First-principles data

Formula, Symmetry, Method, Volume per atom [Å³/atom], measured
trigonal Tl2Pd3AuSe6, No. 164, r2SCAN+rVV10, 23, -
rhombohedral GaSeBr4Cl3, No. 160, r2SCAN+D4, 35, -
gamma-CuTi-type TiAg, -, r²SCAN, 17, TiAg (P4/mmm): volume = 17.17 Å³/atom (diffraction)
rhombohedral K3Cu3As2, No. 166, r²SCAN, 24, -
tetragonal Na2CuVS4, No. 111, r2SCAN+rVV10, 31, -
tetragonal CsPd5BiS2, No. 123, PBEsol, 20, -
trigonal KLaMgCl6, No. 143, r2SCAN+rVV10, 23, -
orthorhombic RaSrPbF6, No. 44, HSE06, 19, -
tetragonal NdNi2As2, No. 139, r²SCAN, 17, NdNi2As2 (P4/nmm): volume = 16.15 Å³/atom (diffraction)
tetragonal Ta4VRu3, No. 123, r2SCAN+rVV10, 15, -
NbCoSn half-Heusler, -, r²SCAN, 17, volume = 17.57 Å³/atom (diffraction)
tetragonal CuZn2AlS4, No. 82, HSE06, 19, -
tetragonal Li2GeN2, No. 122, r²SCAN, 10, -
triclinic NbTe4I, No. 2, r2SCAN+D4, 33, -
monoclinic Li2Si5O11, No. 14, r2SCAN+rVV10, 13, -
orthorhombic VSb, No. 63, r²SCAN, 21, -